{"formula": "orthorhombic stannous sulfide", "sg": "Pnma", "xc": "rVV10", "theoretical smallest direct gap [eV]": 1.063, "measured": "smallest direct gap 1.3 eV (alpha-SnS, orthorhombic Pnma, single crystal, 300 K, spectroscopic ellipsometry)"}
{"formula": "Ca2CdSnF8", "sg": "P4mm", "case": "lattice fixed to that of Ca2PbSnF8", "xc": "HSE06@PBE", "theoretical smallest direct gap [eV]": 4.688}
{"formula": "wurtzite gallium monophosphide", "sg": "P63mc", "xc": "GW (G0W0@PBE)", "theoretical smallest direct gap [eV]": 1.908, "measured": "GaP (P63mc): band gap 2.19 eV (nanostructure, film, 10 K, photoluminescence excitation)"}
{"formula": "Sr2ScNbO6", "sg": "I4/m", "xc": "rVV10", "theoretical smallest direct gap [eV]": 3.094}
{"formula": "Cd5ZnS6", "sg": "R3", "case": "-3% biaxial strain parallel to (0001), zero out-of-plane strain", "xc": "PBE0@PBE", "theoretical smallest direct gap [eV]": 3.058}
{"formula": "cubic perovskite lead metastannate", "sg": "Pm-3m", "case": "lattice fixed to that of BaSnO3", "xc": "DFT (r2SCAN)", "theoretical smallest direct gap [eV]": 2.700, "measured": "unstrained PbSnO3 (Fd-3m): band gap 2.8 eV (powder, UV-vis diffuse reflectance)"}
{"formula": "Ga4TeSeS2", "sg": "P3m1", "xc": "hybrid DFT (HSE06)", "theoretical smallest direct gap [eV]": 1.267}
{"formula": "CdZnSe2", "sg": "R3m", "xc": "hybrid DFT (HSE06)", "theoretical smallest direct gap [eV]": 1.679, "measured": "CdZnSe2 (alloy, F-43m): band gap 2.1 eV (experimental value quoted from Adachi's 2009 compilation)"}
{"formula": "ScInN2", "sg": "C2", "xc": "DFT-PBEsol", "theoretical smallest direct gap [eV]": 1.737}
{"formula": "MoSe2", "case": "sheet, on the lattice of MoS2", "xc": "hybrid DFT (HSE06)", "theoretical smallest direct gap [eV]": 2.625}
{"formula": "SrAl2ZrO6", "sg": "R32", "case": "under 4 GPa pressure", "xc": "DFT-PBE", "theoretical smallest direct gap [eV]": 3.661}
{"formula": "calcium dibromide", "case": "2D slab, lattice fixed to that of PbBr2", "xc": "RPBE", "theoretical smallest direct gap [eV]": 5.014}
{"formula": "GaVC2", "sg": "P63mc", "xc": "PBE0", "theoretical smallest direct gap [eV]": 2.139}
{"formula": "AlB7N8", "sg": "Cmm2", "case": "-3% [001] uniaxial strain", "xc": "HSE06@PBE", "theoretical smallest direct gap [eV]": 5.454}
{"formula": "Li2CdZnP2", "sg": "R3m", "xc": "HSE06@PBE", "theoretical smallest direct gap [eV]": 1.617}
{"formula": "rutile tin(IV) oxide", "sg": "P42/mnm", "xc": "GW (G0W0@PBE)", "theoretical smallest direct gap [eV]": 1.962, "measured": "band gap 3.64 eV"}
{"formula": "Cd2HgZn3Te6", "sg": "P3m1", "xc": "HSE06@PBE", "theoretical smallest direct gap [eV]": 1.170}
{"formula": "YScInN3", "sg": "C2/m", "case": "under 4 GPa pressure", "xc": "DFT (r2SCAN)", "theoretical smallest direct gap [eV]": 1.905}
{"formula": "Na2TaNbO6", "sg": "P4/mmm", "case": "-4.5% biaxial strain in the (001) plane, other dimensions held", "xc": "PBE0@PBE", "theoretical smallest direct gap [eV]": 4.837}
{"formula": "BiSb3Se6", "case": "2D slab", "xc": "optB88-vdW", "theoretical smallest direct gap [eV]": 1.038}
{"formula": "InGa2P3", "sg": "I-4m2", "xc": "HSE06@PBE", "theoretical smallest direct gap [eV]": 2.059}
{"formula": "K5AgS3", "sg": "P-62m", "case": "biaxially strained by +1.5% in the (0001) plane", "xc": "HSE06@PBE", "theoretical smallest direct gap [eV]": 2.140}
{"formula": "AlB5N6", "sg": "R32", "case": "biaxially strained by -1% in the (0001) plane", "xc": "PBE0@PBE", "theoretical smallest direct gap [eV]": 6.006}
{"formula": "SnSi2O6", "sg": "C2", "case": "+2.4% biaxial strain parallel to (010), zero out-of-plane strain", "xc": "DFT (LDA)", "theoretical smallest direct gap [eV]": 3.177}